Simulation summary

We ran MACE-MPA-0 (machine-learned potential) on the (010) facet of manganese rhodium silicide Mn2Rh3Si (Cmmm) (12.6 Å thick) and found that its specific surface energy is 1.9 J/m².
We ran GAM on the (11-20) facet of intermetallic CoAgAl2 (P-3m1) (8.5 Å thick) and found that its DOS within ~0.2 eV of EF is 0.637 states/eV per atom, its spin polarization ratio near the Fermi energy is -39.75 % and its maximum spin magnetic moment on a single atom is 1.372 μ_B.
When Ag4LiNaK2I8 (P222) is calculated with r²SCAN, the hole effective mass mh* harmonically averaged over directions is 0.591 m_0 and the median of the optical transition energies is 6.636 eV.
We ran PBEsol on the barium nickel oxide BaNi4O8 (R-3m) and found that its DOS within ~0.4 eV of EF is 0.660 states/eV per atom, its spin polarization ratio near the Fermi energy is 54.28 % and its maximum spin magnetic moment on a single atom is 0.719 μ_B.
We ran r2SCAN+D3(BJ) on silicon substituting for sulfur in 1T-NbS2 (P-3m1) (dopant: Si, 2.78%) and found that its a-axis lattice constant is 3.371 Å, its c lattice constant is 5.799 Å, its mean dopant-site bond length (CN = 3) is 2.571 Å and its atomic volume change ΔΩ/Ω0 is -1.333 %.
When tellurium substituting for sulfur in a sheet of InGeS3 (dopant: Te, 16.7%) is calculated with HISS, the computed largest energy gap near the Fermi level is 2.715 eV and the computed HOMO-LUMO gap is 2.715 eV.
When a neutral magnesium-on-iridium antisite (site 2 of 2) in magnesium iridium zinc silicide Mg3Ir2ZnSi2 (P3m1) (supercell size: 32 atoms) is calculated with optB86b-vdW, the DOS within ~0.4 eV of EF is 0.207 states/eV per atom.
We ran LDA on Cl substituting for Se in CaLa2Se4 (I-42d) (1 in 16) and found that its substitution energy is -0.1 eV.
When Al2Cs2P2S (C2/m) is calculated with r2SCAN+rVV10+SOC (remark: doubtful: it includes the strain energy of another functional's geometry), the formation enthalpy is -1.0 eV atom⁻¹.
When intermetallic Co4ZnAl5 (P4/mmm) is calculated with PBEsol, the C33 is 156.8 GPa, the C44 is 96.52 GPa, the Poisson's ratio (Hill) is 0.303, the longitudinal sound velocity vl (polycrystalline) is 6.369 km s⁻¹, the S-wave velocity of the polycrystalline material is 3.385 km s⁻¹ and the Debye temperature from elastic wave velocities is 492.7 K.
We ran TM on substitutional vanadium in Cu (dopant: V, 6.25%) and found that its DOS within ~0.4 eV of EF is 0.448 states/eV per atom, its spin polarization ratio near the Fermi energy is 14.79 %, its net spin magnetisation per cell is 2.475 μ_B and its maximum spin magnetic moment on a single atom is 1.711 μ_B.
When a neutral As vacancy (next to 3 Al and 1 In) in InAlAsSb (R3m) (32-atom cell) is calculated with LDA (remark: doubtful), the net spin magnetisation per cell is 0.000 μ_B and the maximum spin magnetic moment on a single atom is 0.000 μ_B.
When the lanthanum bismuth selenide La6BiSe5 (C2/m) is calculated with r²SCAN, the a-axis lattice constant is 7.596 Å, the unit-cell edge length b is 13.17 Å, the c lattice constant is 7.604 Å, the theoretical density is 6.661 g/cc, the avg. NN distance rNN is 3.053 Å and the β (conventional cell) is 109.6 °.
When ordered TaSi0.5Ge1.5 (Amm2) is calculated with PBEsol, the V/N is 16 Å3/atom.
We ran rev-vdW-DF2 on Cd3Pb3S5Se (P1) and found that its computed largest energy gap near the Fermi level is 0.808 eV and its computed HOMO-LUMO gap is 0.808 eV.
When the (010) facet of intermetallic Au2Ag7Ga2 (C2/m) (12.0 Å thick) is calculated with HSEsol, the work function is 4.4 eV.
We ran LDA on Fe2BaP2O8 (R-3) and found that its magnetic moment per atom is 0.6 Bohr magnetons per atom.
We ran HSE12s on Mg12RhIn3 (P4/mmm) and found that its DOS within ~0.4 eV of EF is 0.376 states/eV per atom.
We ran TM on CuAsF5 (C2/c) and found that its net spin magnetisation per cell is 4 μ_B and its maximum spin magnetic moment on a single atom is 0.756 μ_B.
When the (010) facet of Al3InAsSb3 (Cm) (6.5 Å thick) is calculated with HSE06, the EA is 4.7 eV.
When the (010) surface of K2Li2HfSe4 (C2/m) (6.0 Å film) is calculated with r²SCAN, the EA is 2.5 eV.
When tantalum substituting for zirconium (site 1 of 2) in zirconium molybdenum ruthenium silicide Zr3MoRu2Si3 (Cm) (substituted fraction x = 1/9) is calculated with rMS-RPBEl (remark: doubtful: it includes the strain energy of another functional's geometry), the substitution energy is 0.8 eV.
We ran LDA on Hg substituting for Li (9-fold site) in hexagonal Li3Sb (P63/mmc) (4.17% Hg) (remark: doubtful) and found that its net spin magnetisation per cell is 0.000 μ_B and its maximum spin magnetic moment on a single atom is 0.000 μ_B.
We ran mTASK on the (001) facet of iron aluminum germanide FeAlGe (P4/nmm) (21.9 Å thick) and found that its work function is 3.4 eV.
When a neutral Hf-on-Zr antisite in Hf3ZrNb2N6 (P-6m2) (48-atom cell) is calculated with HSE06, the DOS within ~0.4 eV of EF is 0.269 states/eV per atom.
When a neutral fluorine-site vacancy (next to 2 Pt) in platinum palladium fluoride Pt2PdF9 (P321) (36-atom supercell, referenced to the pure elements) is calculated with SevenNet-l3i5 (machine-learned potential), the ΔEf is 2.7 eV.
When intermetallic Cr8Co (I4/mmm) is calculated with r²SCAN, the V/N is 11 Å3/atom.
We ran OFR2 on NaPbIrH6 (F-43m) (remark: doubtful: it includes the strain energy of another functional's geometry) and found that its formation enthalpy is -0.2 eV atom⁻¹.
When mercury substituting for aluminum (site 2 of 3) in Al3In4P3As4 (Cm) (substituted fraction x = 1/9) is calculated with SevenNet-0 (machine-learned potential), the substitution energy is 1.3 eV.
When the (110) facet of iridium gallium germanide IrGaGe2 (Cmcm) (3.6 Å thick) is calculated with MACE-MPA-0 (machine-learned potential), the specific surface energy is 0.8 J/m².
When the cobalt palladium hafnium germanide Co5PdHfGe4 (Amm2) is calculated with r²SCAN, the avg. distance from Pd to its 11 NNs is 2.647 Å.
We ran r²SCAN on phosphorus substituting for indium in tetragonal InAgSe2 (substituted fraction x = 1/10) and found that its computed largest energy gap near the Fermi level is 0.487 eV and its computed HOMO-LUMO gap is 0.487 eV. In experiments on undoped InAgSe2 (chalcopyrite, I-42d), the band gap is 1.22 eV (300 K, optical absorption).